Simulation summary

* SrHfSe$_3$ (strontium hafnium selenide) in Pm-3m, #221: LAK energy of formation -1.56 eV per atom
* Al$_8$Au$_2$Fe$_2$Er in Cmcm: DFT-PBE energy of formation -0.35 eV per atom
* Sr$_2$HfZrO$_6$ in P4/mmm, #123: DFT-PBE (remark: doubtful: it includes the strain energy of another functional's geometry) energy of formation -3.37 eV per atom
* PbSe (lead selenide) in P6$_3$/mmc, #194: rev-vdW-DF2 energy of formation -0.42 eV per atom [measured: PbSe (Fm-3m): formation enthalpy = -99.6 kJ/mol, or -0.516 eV/atom]
* ordered ZrGa$_{1.5}$Al$_{1.5}$ in P-4m2, #115: DFT (LDA) energy of formation -0.51 eV per atom
* TbLa$_3$V$_8$As$_8$ in P4/mmm, #123: DFT-PBE energy of formation -0.79 eV per atom
* La$_2$O$_2$Te (lanthanum oxytelluride) in I4/mmm, #139: MS2 (remark: doubtful: it includes the strain energy of another functional's geometry) energy of formation -3.19 eV per atom
* ScInAu$_2$F$_6$ in Fm$\bar{3}$m: PET-MAD-S 1.6 (machine-learned potential) energy of formation -2.19 eV per atom
* MoSSe in P3m1, #156: PET-OMAD-S+D3(BJ) (machine-learned potential) energy of formation -0.89 eV per atom
* NaNbO$_3$ (sodium niobate) in R3m, #160: SevenNet-0 (machine-learned potential) energy of formation -2.43 eV per atom [measured: NaNbO3 (orthorhombic perovskite, Pbcm): formation enthalpy = -1299 kJ/mol (powder, 298 K, oxide melt solution calorimetry with thermochemical cycle)]
* Eu$_2$CrMnSb$_4$ in Imm2, #44: PET-OMat-S (machine-learned potential) energy of formation -0.45 eV per atom
* SnWO$_5$ in I4mm, #107: WC energy of formation -1.71 eV per atom
* ordered In$_{0.75}$Ga$_{0.25}$As in P-43m, #215: DFT-PBE energy of formation -0.25 eV per atom
* ReRh$_3$ in P6$_3$/mmc, #194: SevenNet-0 (machine-learned potential) energy of formation -0.09 eV per atom
* ZnSO4 in F-43m: SevenNet-0 (machine-learned potential) energy of formation -1.40 eV per atom [measured: ZnSO4 (orthorhombic, Pnma): formation enthalpy = -980 kJ/mol]
* Si2GeP4 in P21/m: SCAN (remark: doubtful: it includes the strain energy of another functional's geometry) energy of formation 0.14 eV per atom
* Pb$_4$S$_2$SeTe in Cmmm, #65: DFT-PBE energy of formation -0.52 eV per atom
* InGaAlSb3 in P3m1: DFT-PBE energy of formation -0.14 eV per atom
* In2GaAlO6 in Cm: RPBE (remark: doubtful: it includes the strain energy of another functional's geometry) energy of formation -1.74 eV per atom
* Cr$_5$Tl$_7$O$_{12}$ in C2/m, #12: PBE+U energy of formation -1.59 eV per atom
* Mg$_5$CdO$_6$ in P2/m, #10: MACE-MPA-0 (machine-learned potential) energy of formation -2.51 eV per atom
* NaLaZr$_2$O$_6$ in Fm-3m, #225: AM05 energy of formation -3.13 eV per atom
* Mo2Al in I4/mmm: DFT-PBEsol energy of formation -0.15 eV per atom
* SrPbAsBr in Pmm2, #25: PBE+D3(BJ) energy of formation -0.83 eV per atom
* CoCu$_3$ in P-6m2, #187: MACE-MPA-0 (machine-learned potential) energy of formation 0.08 eV per atom
* MnMoH in P3m1, #156: PET-OMat-S (machine-learned potential) energy of formation 0.06 eV per atom
* SrGa$_2$In$_2$ in Imm2, #44: PET-MAD-S 1.6 (machine-learned potential) energy of formation -0.42 eV per atom
* ZrPtS$_4$ in P2/m, #10: PET-OMAD-S (machine-learned potential) (remark: doubtful: it includes the strain energy of another functional's geometry) energy of formation -0.91 eV per atom
* MoSiO$_4$ in Cmmm, #65: DFT-PBE energy of formation -2.19 eV per atom
* AlSc$_2$N$_3$ in P-3m1, #164: DFT-PBEsol energy of formation -1.77 eV per atom
* CsRbLi$_4$Cl$_6$ in C2/m, #12: DFT-PBE energy of formation -1.90 eV per atom
* AlSbP$_2$I$_2$ in P2/m, #10: DFT-PBEsol energy of formation -0.09 eV per atom